First-principles data

GGA-PBEsol gives the (10-10) surface of RhCo [R-3m] (6.1 Å film) (remark: doubtful: it includes the strain energy of another functional's geometry) a surface energy γ of 2.84 J/m^2. GGA-PBEsol gives MnReSb8 [P1] a mass per unit volume of 7.884 g/cc, a mean nearest-neighbour distance of 2.600 Å, a lattice constant a of 6.315 Å, a unit-cell parameter b of 7.031 Å, a unit-cell parameter c of 7.061 Å and an avg. distance from Re to its 6 NNs of 2.655 Å. GGA-PBE gives Bi_Se (site 1 of 4) in ordered W0.5Mo0.5SSe [P3m1] (1 out of 12) a calculated width of the largest electronic gap close to EF of 0.407 eV and a calculated ε(lowest unoccupied) − ε(highest occupied) of 0.000 eV. Measurements on W0.5Mo0.5SSe (alloy, P63/mmc) find an optical gap of 1.74 eV (nanostructure, UV-Vis absorbance). MS2 gives neutral Pb_Si in PbSiGe2 [R3m] (periodic cell with 28 atoms) an average DOS within approximately ±0.4 eV of the Fermi level of 0.132 states/eV per atom. r²SCAN predicts that a wurtzite InAs(11-20) slab (8.6 Å thick layer) has a surface energy γ of 0.50 J/m^2. As measured, InAs (F-43m) has a surface energy of 0.43 J/m² (single crystal, (110) face, indentation). PET-OMat-S (machine-learned potential) gives ordered HgS0.2Te0.8 [R3m] a GH of 13.54 GPa, an isotropic Young's modulus in the Voigt–Reuss–Hill (VRH) scheme of 35.86 GPa, a C11 of 55.31 GPa, a C12 of 23.03 GPa, a C13 of 21.92 GPa and a C33 of 61.36 GPa. r2SCAN+rVV10 gives a sheet of ordered Sb2Se0.5Te2.5 [C2/m] (thickness 1 layer) an IP of 5.09 eV. PET-OMAD-S (machine-learned potential) gives Hf2Zr3C2N3 [Immm] a lowest zone-center optical phonon frequency (negative if imaginary) of 110.8 cm-1. GGA-PBE gives a ZnSiN2(11-20) slab [R3m] (6.1 Å thick layer) an IP of 5.61 eV. PET-OMAD-S (machine-learned potential) predicts that an ordered In0.5Ga0.5P0.5Sb0.5(11-20) slab [R3m] (6.4 Å thick layer) has a surface energy γ of 0.42 J/m^2. HSE06@PBE predicts that a (100) film of PdPtS2 (~9 Å slab cut parallel to {101} of the tetragonal parent structure, with Se occupying the outermost S sites) has an IP of 6.04 eV. PET-OMat-S (machine-learned potential) gives Au3Y3Se5S [R3] a GH of 11.16 GPa, an isotropic Young's modulus in the Voigt–Reuss–Hill (VRH) scheme of 30.08 GPa, a highest Γ-point phonon frequency of the simulation cell of 276.7 cm-1, an excess enthalpy over a mechanical mixture of P3m1 AuYS2 and P3m1 AuYSe2 of -16.30 meV per atom, a Poisson's ratio from the Hill-averaged bulk and shear moduli of 0.348 and a longitudinal sound speed in the polycrystalline material of 2.714 km s⁻¹. GGA-PBEsol gives Y3Sc4N7 [C2/m] a calculated ε(lowest unoccupied) − ε(highest occupied) of 0.000 eV. GGA-PBE predicts that Ni has a net spin moment of 0.62 μB per atom. Experiment gives it a saturation moment per atom of 0.61 μB (fcc). GGA-PBE predicts that Ti8Mn4Be3Os [Pm-3m] has a mass per unit volume of 6.369 g/cc, a mean nearest-neighbour distance of 2.583 Å, a lattice constant a of 5.979 Å, an avg. distance from Os to its 8 NNs of 2.601 Å and an avg. distance from Be to its 8 NNs of 2.585 Å. rev-vdW-DF2 gives a sheet of TiCrCl6 [C2] (2 ML) a net spin moment of 0.50 μB per atom. GGA-PBEsol predicts that an In3P2As(100) slab [I-4m2] (6.3 Å thick layer) has a conduction band minimum below the vacuum level of 4.66 eV. PBE+U predicts that ordered VTa0.5Nb0.5O4 [Imm2] has a net spin moment of 0.33 μB per atom. GGA-PBE predicts that a Be3ZnSTeSe2(010) slab [Cm] (7.6 Å thick layer) has a calculated electronic band gap of 1.95 eV. GGA-PBEsol gives O_N in Ti2InN [P6_3/mmc] (1 out of 8) a substitutional energy of -0.93 eV. r2SCAN0 gives MnS [R-3m] a calculated width of the largest electronic gap close to EF of 4.069 eV, a calculated ε(lowest unoccupied) − ε(highest occupied) of 4.069 eV and a maximum local spin moment of 4.440 μB. Experiment gives MnS (α, Fm-3m) an ordered moment of 5 μB (for Mn, 4.2 K). MEAM (force field) gives FePd [P63/mmc] a C44 of 28.09 GPa, a Poisson's ratio from the Hill-averaged bulk and shear moduli of 0.381, a longitudinal sound speed in the polycrystalline material of 4.819 km s⁻¹, a transverse acoustic velocity vT in polycrystalline form of 2.115 km s⁻¹ and a Debye characteristic temperature from elastic data of 297.5 K. GGA-PBE gives a ZrNbZn2(010) slab [Amm2] (4.7 Å thick layer) a mean nearest-neighbour distance of 2.610 Å, a z_max − z_min of the slab's atomic positions of 3.209 Å and a minimum interatomic distance of 2.450 Å. GGA-PBE predicts that the (001) surface of CoCu [P2/m] (22.3 Å film) has an average DOS within approximately ±0.2 eV of the Fermi level of 0.938 states/eV per atom, a spin polarization near EF of -64.24 % and a maximum local spin moment of 1.671 μB.